Simulation summary

tetragonal W$_2$BiLiO$_8$ in I$\bar{4}$, tetragonal was studied in DFT-r2SCAN, where its average volume per atom equals 13 Å³/atom.
Within rMS-RPBEl, monoclinic AlGaZn$_2$ in C2/m, monoclinic is found to have an average volume per atom of 16 Å³/atom.
monoclinic NaAsS$_2$ in C2/c, monoclinic was studied in DFT-PBEsol, where its average volume per atom equals 22 Å³/atom. As measured, NaAsS2 (P21/c) has a volume of 23.13 Å³/atom (diffraction).
Within DFT-r2SCAN, Co2NiAl3 in C2/m (-4.5% biaxial strain in the (001) plane) is found to have an average volume per atom of 11 Å³/atom.
Within PET-OMat-S (machine-learned potential), Y2TeSe in R3m (+1.5% uniaxial strain along [11-20]) is found to have an average volume per atom of 27 Å³/atom.
zinc-blende gallium nitride (at p = 8 GPa) was studied in DFT-r2SCAN, where its average volume per atom equals 11 Å³/atom. In the lab, GaN (P63mc) at ambient pressure shows a volume of 11.52 Å³/atom (diffraction).
tetragonal Al$_2$GaZnCd in I4mm, tetragonal was studied in DFT-PBEsol, where its average volume per atom equals 18 Å³/atom.
Within r2SCAN+D3(BJ), tetragonal Mg$_4$Cl$_3$FAt$_4$ in I$\bar{4}$2m, tetragonal is found to have an average volume per atom of 27 Å³/atom.
Within PET-OMat-S (machine-learned potential), orthorhombic In$_3$Hf in Fmmm, orthorhombic is found to have an average volume per atom of 23 Å³/atom.
Within DFT (LDA), ScRuNiAl in F-43m is found to have an average volume per atom of 14 Å³/atom.
Within r2SCAN+D3(BJ), trigonal Ga$_6$In$_2$Se$_7$S in P3m1, trigonal (under biaxial strain of -0.5% in the (0001) plane) is found to have an average volume per atom of 25 Å³/atom.
trigonal Ga$_2$InN$_2$As in P3m1, trigonal (under biaxial strain of +3.6% in the (10$\bar{1}$0) plane) was studied in DFT-HSE06, where its average volume per atom equals 17 Å³/atom.
Mg3BN3 in P4/mmm (+2.4% uniaxial strain along [110]) was studied in DFT-PBEsol, where its average volume per atom equals 11 Å³/atom. In experiments on unstrained Mg3BN3 (P63/mmc), the volume is 12.46 Å³/atom (diffraction).
Within PET-OMat-S (machine-learned potential), monoclinic Sn$_2$Cd$_3$ZnSr$_2$Si$_2$ in C2, monoclinic is found to have an average volume per atom of 25 Å³/atom.
Within PET-OMAD-S (machine-learned potential), tetragonal In$_2$CdSiAs$_4$ in I$\bar{4}$2m, tetragonal is found to have an average volume per atom of 26 Å³/atom.
monoclinic Rb$_2$Te$_5$ in C2/m, monoclinic was studied in PET-OMat-S (machine-learned potential), where its average volume per atom equals 42 Å³/atom.
YScO3 in R3c was studied in DFT-PBEsol, where its average volume per atom equals 13 Å³/atom.
Within r2SCAN+D3(BJ)-ATM, tetragonal CdMgS$_2$ in I$\bar{4}$2d, tetragonal is found to have an average volume per atom of 24 Å³/atom.
Within DFT-r2SCAN, tetragonal KFr$_2$H$_3$ in I4/mmm, tetragonal is found to have an average volume per atom of 31 Å³/atom.
Within vdW-DF3-opt1, tetragonal CuRh$_2$Zr in P4/mmm, tetragonal is found to have an average volume per atom of 15 Å³/atom.
orthorhombic AgLaPbSeTe$_2$ in Cmcm, orthorhombic was studied in DFT-PBEsol, where its average volume per atom equals 29 Å³/atom.
Within AM05, Ni3In2Ag in P6/mmm is found to have an average volume per atom of 16 Å³/atom.
Within PET-OMAD-S (machine-learned potential), tetragonal CaBaTe$_2$ in P4/mmm, tetragonal is found to have an average volume per atom of 37 Å³/atom.
Within MS-PBEl, Ag2CdGeTe4 in I-4 is found to have an average volume per atom of 32 Å³/atom.
Within r2SCAN+rVV10, 3R-TaSe2 in R3m is found to have an average volume per atom of 22 Å³/atom. In the lab, TaSe2 (P63/mmc) shows a volume of 21.58 Å³/atom (diffraction).
tetragonal Y$_2$O$_2$Te (yttrium oxytelluride) in I4/mmm, tetragonal (-0.8% [100] uniaxial strain) was studied in DFT (LDA), where its average volume per atom equals 18 Å³/atom.
Within DFT-PBEsol, tetragonal BiSn$_3$Al$_2$Au$_4$Sb$_2$ in I$\bar{4}$2m, tetragonal is found to have an average volume per atom of 24 Å³/atom.
Within r2SCAN+D3(BJ), rhombohedral Sc$_2$SSe$_2$ in R$\bar{3}$m, rhombohedral is found to have an average volume per atom of 23 Å³/atom.
Ta2WSi2 in P4/mbm was studied in DFT-HSE06, where its average volume per atom equals 15 Å³/atom.
monoclinic BiYNa$_2$Se$_4$ in P2/m, monoclinic was studied in PET-MAD-S 1.6 (machine-learned potential), where its average volume per atom equals 26 Å³/atom.
Within PET-OMAD-S (machine-learned potential), monoclinic PNO in Cc, monoclinic (under biaxial strain of +3% in the (001) plane) is found to have an average volume per atom of 13 Å³/atom.
B3 beryllium sulfide (under biaxial strain of -1% in the (110) plane) was studied in PET-OMat-S (machine-learned potential), where its average volume per atom equals 14 Å³/atom.